Computed values

crystal & space group & system & functional & remark & result & experiment \\
\hline
MgGeCS & Pmm2 & - & DFT-PBEsol & without LO-TO splitting & highest phonon wavenumber at q = 0 (without LO–TO splitting) 712 1/cm & - \\
Bi2TiAlO6 & Amm2 & -1% uniaxial strain along [010] & DFT-PBEsol & - & calculated band gap 0.00 eV & - \\
ordered Ba$_{0.5}$Sr$_{0.5}$O & No. 166 & -1.2% biaxial strain in the (11-20) plane & AM05 & - & calculated direct gap E$_{g}$,dir 2.534 eV & - \\
Zn$_{2}$NI & No. 156 & - & vdW-DF-cx & - & calculated direct gap E$_{g}$,dir 0.266 eV & - \\
CrNbS$_{2}$Se$_{2}$ & No. 10 & +2.4% uniaxial strain along [010], other dimensions held & rev-vdW-DF2 & - & D(E) averaged from about 0.2 eV below to about 0.2 eV above E$_{F}$ 0.444 states/eV per atom; spin polarization near the Fermi level 22.06 %; highest spin magnetic moment among all atomic sites 2.470 μB; E(ε) − E(0) 4.074 meV/atom; tension-positive uniaxial stress 2.827 GPa & - \\
sc arsenic & - & - & DFT-PBE & - & cell volume per atom 20.6 Å^3/atom & As (R-3m): volume = 21.30 Å³/atom (4 K, diffraction) \\
beta-HgS & F-43m & - & HSEsol & - & calculated band gap 0.29 eV & HgS (F-43m): optical gap = 0.54 eV (film, absorption edge from transmission and reflection) \\
ZrPCl & No. 156 & - & PET-OMat-S+D3(BJ) (machine-learned potential) & without LO-TO splitting & highest phonon wavenumber at q = 0 (without LO–TO splitting) 353 1/cm & - \\